The (0001) face of Ag3Cd [P63/mmc, No. 194] (d_slab = 7.2 Å) was studied in SevenNet-0 (machine-learned potential), where its surface energy equals 0.65 J m⁻². A 2D slab of MnP2SnS6 [C2, No. 5] (2L) was studied in DFT-LDA, where its net magnetic moment μ equals 0.50 Bohr magnetons per atom. Within MACE-MPA-0 (machine-learned potential), Ni3Bi4 [C2/m, No. 12] is found to have an average volume per atom of 21.5 Å^3/atom. Within HSE06 hybrid DFT, the (010) face of monoclinic Cu2GeS3 (d_slab = 16.7 Å) is found to have an ionization potential (IP) of 5.78 eV. Within DFT (PBEsol), K2SBr3I3 [R3m, No. 160] is found to have a calculated bandgap energy of 0.53 eV. The (001) face of Au (d_slab = 12.2 Å) was studied in RPBE, where its DOS near EF (about ±0.2 eV) equals 0.265 states/eV per atom. Within DFT (PBE), the (11-20) face of ordered Hg0.5Zn0.5Te [P3m1, No. 156] (d_slab = 9.0 Å) is found to have an average nearest-neighbour interatomic distance of 2.684 Å, an extent of the slab's atomic coordinates along the surface normal of 7.506 Å and a shortest nearest-neighbor distance of 2.610 Å. Within DFT (PBE), ordered Hf0.5Ti0.5Si2 [P2/c, No. 13] is found to have a shortest nearest-neighbor distance of 2.526 Å. Within PBE+D3(BJ), PtTe2 [C2/m] is found to have an average volume per atom of 24.1 Å^3/atom. In the lab, PtTe2 (P-3m1) shows a volume of 24.43 Å³/atom (diffraction). A (110) slab of BeFeNiSi (thickness ~8 Å, Ga replacing the outermost Be atoms) was studied in DFT (PBEsol) (remark: doubtful), where its net magnetic moment μ equals 0.03 Bohr magnetons per atom. Va_Mo× in CrMoCN [P-6m2, No. 187] (32 atoms per supercell, pure elements as reference) was studied in PET-OMAD-S (machine-learned potential), where its E_form equals 3.11 eV. The (001) surface of CaSeO4 [I41/a] (8.7 Å film) was studied in DFT (PBE), where its CBM depth below vacuum equals 4.65 eV. Within r2SCAN meta-GGA, the (111) face of Fe3Ge [Pm-3m, No. 221] (d_slab = 6.3 Å) is found to have a workfunction of 4.66 eV. Within DFT (PBE), Sc2AlN3 [Immm] is found to have an average volume per atom of 10.6 Å^3/atom. The (010) surface of PdAuSn8 [C222] (11.6 Å film) was studied in DFT (PBE), where its workfunction equals 4.15 eV. Within PW91, Ru_Fe in filled skutterudite LaFe4Sb12 (Ru doping level: 25%) is found to have a net magnetic moment of the simulation cell (spin only) of 0.566 Bohr magnetons and a maximum site-projected spin moment of 0.218 Bohr magnetons. Co3Fe2Ni [Pmm2, No. 25] was studied in DFT (PBE), where its net magnetic moment μ equals 1.76 Bohr magnetons per atom. In_Ge in WGeSi [I4mm, No. 107] (substituted fraction x = 1/9) was studied in DFT (PBEsol), where its DOS near EF (about ±0.4 eV) equals 0.221 states/eV per atom. V2NbN3 [P-6m2, No. 187] was studied in LAK, where its DOS near EF (about ±0.4 eV) equals 0.142 states/eV per atom. Within DFT (PBEsol), the (110) face of Ag3Br2I [I4/mmm, No. 139] (d_slab = 8.7 Å) is found to have a surface energy of 0.17 J m⁻². Within r2SCAN meta-GGA, Ru_Co in CoNiSi4 [R-3m, No. 166] (substituted fraction x = 1/4) (remark: doubtful: it includes the strain energy of another functional's geometry) is found to have a substitutional energy of 0.74 eV. Within GFN1-xTB (tight binding), In2Ga3AlN6 [P3m1, No. 156] is found to have an isotropic shear modulus μ (Hill approximation) of 40.85 GPa, a modulus of elasticity (Hill average) of 106.5 GPa, a c11 of 148.2 GPa, a c12 of 61.98 GPa, a c13 of 54.65 GPa and a c33 of 174.9 GPa. Within DFT (PBE), the (001) face of B20 CoSi [P213, No. 198] (d_slab = 8.9 Å) is found to have a workfunction of 4.52 eV. In the lab, CoSi (P213) shows a work function of 4.87 eV (polycrystal). Sc_Al in rhombohedral LaAlO3 [R-3c, No. 167] (substituted fraction x = 1/8) was studied in DFT (PBE) (remark: doubtful: it includes the strain energy of another functional's geometry), where its substitutional energy equals -0.82 eV.